| compound | symmetry | system | theory | remark | result | expt. |
|---|---|---|---|---|---|---|
| ilmenite-type manganese metagermanate | R-3 | neutral interstitial H, 40-atom cell, from the pure elements | DFT (PBE) | doubtful: it includes the strain energy of another functional's geometry | ΔEf 2.09 eV | - |
| Mg2Cd4Te5S | Cm | - | PBE+D3(BJ) | doubtful: it includes the strain energy of another functional's geometry | formation energy referenced to the Imm2 phases of MgCd2S3 and MgCd2Te3 2.801 meV per atom | - |
| ordered Cd0.25Zn0.75Se | P-43m | Ga-for-Cd substitution, 1 in 4 | DFT (LDA) | - | calculated largest energy gap near the Fermi level 0.875 eV; calculated ε(lowest unoccupied) − ε(highest occupied) 0.000 eV | Cd0.25Zn0.75Se (alloy, F-43m): band gap = 2.46 eV (film, 15 K, photoluminescence) |
| PdNiSi | P3m1 | - | SevenNet-0 (machine-learned potential) | - | ΔHf -0.50 eV/atom | - |
| disodium carbonate | C2/m | - | r²SCAN+D3(BJ) | doubtful: it includes the strain energy of another functional's geometry | ΔHf -1.91 eV/atom | formation enthalpy = -269.46 kcal/mol (298 K) |
| ordered Hf0.5Zr0.5Se0.5S2.5 | Pm | - | r²SCAN+rVV10 | - | calculated band gap 0.86 eV | - |
| TiIrO4 | Cmmm | - | DFT (PBE) | - | mean density of states in a window of roughly ±0.4 eV centred on EF 0.362 states/eV per atom | - |
| HfTiCo2Sb2 | R3m | Sc substituting for Ti, 25% Sc | DFT (PBEsol) | - | calculated largest energy gap near the Fermi level 1.028 eV; calculated ε(lowest unoccupied) − ε(highest occupied) 0.000 eV | - |
| Ti3Nb3Al2C4 | P-3m1 | Zn-for-Al substitution, 16.7% Zn | DFT (PBE) | - | lattice constant a 3.108 Å; c lattice constant 18.90 Å; mean dopant–neighbour distance over the 12 closest atoms 3.005 Å; volume change per atom 0.112 % | - |
| epsilon-trinickel nitride | - | - | DFT (PBE) | - | mean density of states in a window of roughly ±0.2 eV centred on EF 0.595 states/eV per atom | - |
| (001) rock salt silver monochloride surface | Fm-3m | 11.2 Å film | PBE0@PBE | - | calculated band gap 3.38 eV | bulk AgCl (rock-salt, Fm-3m): band gap = 3.2 eV (300 K, indirect) |
| Ge4S2SeTe | Pm | neutral Ge vacancy (site 1 of 4), 32-atom cell | rVV10 | doubtful: the moment doesn't fit the electron count, so bands are partly filled on this k-mesh | total magnetization of the cell 0.667 μ_B; largest local spin magnetic moment μ_spin 0.127 μ_B | - |